AlB2-type B$_{2}$Sc (+1.6% (10$\bar{1}$0) biaxial strain) was studied in CHGNet 0.3.0 (machine-learned potential) (remark: without LO-TO splitting), where its maximum zone-center phonon frequency (no LO-TO splitting) equals 602 1/cm.
Within MACE-MPA-0 (machine-learned potential), OZn (+1.5% [0001] uniaxial strain) (remark: without LO-TO splitting) is found to have a maximum zone-center phonon frequency (no LO-TO splitting) of 501 1/cm. As measured, OZn (P63mc) has a highest zone-centre phonon of 552 cm⁻¹ (the silent B1 mode, at 10 K, by inelastic neutron scattering, on a single crystal).
hexagonal diamond Si (pressure: 4 GPa) was studied in GGA-PBEsol (remark: without LO-TO splitting), where its maximum zone-center phonon frequency (no LO-TO splitting) equals 524 1/cm. Experiment gives Si (4-layer polytype, P63/mmc) at ambient pressure a highest zone-centre phonon of 516 cm⁻¹ (powder, Raman at room temperature).
Ru was studied in DFT-LDA (remark: without LO-TO splitting), where its maximum zone-center phonon frequency (no LO-TO splitting) equals 270 1/cm.
Within GGA-PBEsol, ordered Ga$_{0.5}$Al$_{0.5}$N [P3m1] (remark: without LO-TO splitting) is found to have a maximum zone-center phonon frequency (no LO-TO splitting) of 700 1/cm.
Ni$_{2}$Si$_{2}$Zr [I4/mmm] was studied in GGA-PBEsol (remark: without LO-TO splitting), where its maximum zone-center phonon frequency (no LO-TO splitting) equals 500 1/cm.
Al$_{2}$Pt [I4/mmm] was studied in GGA-PBEsol (remark: without LO-TO splitting), where its maximum zone-center phonon frequency (no LO-TO splitting) equals 438 1/cm.
brizziite (NaO$_{3}$Sb) was studied in PET-OMAD-S (machine-learned potential) (remark: without LO-TO splitting), where its maximum zone-center phonon frequency (no LO-TO splitting) equals 624 1/cm.
LaCd2Ge2 [P-3m1] was studied in MACE-MPA-0 (machine-learned potential) (remark: without LO-TO splitting), where its maximum zone-center phonon frequency (no LO-TO splitting) equals 134 1/cm.
GaBAsSb [R3m] was studied in MACE-MPA-0 (machine-learned potential) (remark: without LO-TO splitting), where its maximum zone-center phonon frequency (no LO-TO splitting) equals 396 1/cm.
alpha-C$_{2}$La (pressure: 8 GPa) was studied in PET-OMat-S (machine-learned potential) (remark: without LO-TO splitting), where its maximum zone-center phonon frequency (no LO-TO splitting) equals 1670 1/cm.
Within GGA-PBE, V$_{2}$W [Fd$\bar{3}$m] (remark: without LO-TO splitting) is found to have a maximum zone-center phonon frequency (no LO-TO splitting) of 456 1/cm.
Within GGA-PBEsol, CuTi [Pmma] (remark: without LO-TO splitting) is found to have a maximum zone-center phonon frequency (no LO-TO splitting) of 277 1/cm.
CN$_{2}$NbTi$_{2}$ [I4mm] was studied in GGA-PBEsol (remark: without LO-TO splitting), where its maximum zone-center phonon frequency (no LO-TO splitting) equals 669 1/cm.
B1 HNa was studied in GGA-PBEsol (remark: without LO-TO splitting), where its maximum zone-center phonon frequency (no LO-TO splitting) equals 528 1/cm. Experimentally, it has a highest zone-centre phonon of 500.3 cm⁻¹ (powder, zone-centre TO phonon).
B2 NiAl [Pm-3m] was studied in GGA-PBEsol (remark: without LO-TO splitting), where its maximum zone-center phonon frequency (no LO-TO splitting) equals 303 1/cm.
Föppl-structure LiO (pressure: 4.5 GPa) was studied in GGA-PBEsol (remark: without LO-TO splitting), where its maximum zone-center phonon frequency (no LO-TO splitting) equals 840 1/cm. Measurements on LiO (P63/mmc) at ambient pressure find a highest zone-centre phonon of 788 cm⁻¹ (powder, Raman).
Within GGA-PBEsol, rock-salt CZr (remark: without LO-TO splitting) is found to have a maximum zone-center phonon frequency (no LO-TO splitting) of 440 1/cm. Experimentally, it has a zone-centre TO phonon of 13 THz (zone-centre optical mode, TO and LO not distinguished).
Within GGA-PBEsol, HgSSe$_{2}$Zn$_{2}$ [I$\bar{4}$m2] (remark: without LO-TO splitting) is found to have a maximum zone-center phonon frequency (no LO-TO splitting) of 279 1/cm.
Within DFT-LDA, GePtZr [F$\bar{4}$3m] (remark: without LO-TO splitting) is found to have a maximum zone-center phonon frequency (no LO-TO splitting) of 218 1/cm.
Within GGA-PBEsol, Al$_{5}$TaTi$_{2}$ [P4/mmm] (remark: without LO-TO splitting) is found to have a maximum zone-center phonon frequency (no LO-TO splitting) of 336 1/cm.
Within MACE-MPA-0 (machine-learned potential), silver subfluoride (Ag$_{2}$F) [P$\bar{3}$m1] (under uniaxial strain of +2% in the [1$\bar{1}$00] direction, other dimensions fixed) (remark: without LO-TO splitting) is found to have a maximum zone-center phonon frequency (no LO-TO splitting) of 235 1/cm.
TiGe3 [I4/mmm] was studied in GGA-PBEsol (remark: without LO-TO splitting), where its maximum zone-center phonon frequency (no LO-TO splitting) equals 216 1/cm.
Within PET-OMAD-S (machine-learned potential), ordered Ge$_{0.25}$Si$_{0.75}$ [P3m1] (remark: without LO-TO splitting) is found to have a maximum zone-center phonon frequency (no LO-TO splitting) of 484 1/cm. As measured, Ge0.25Si0.75 (diamond-type random alloy, Fd-3m) has a highest zone-centre phonon of 502 cm⁻¹ (film, 300 K, Raman scattering).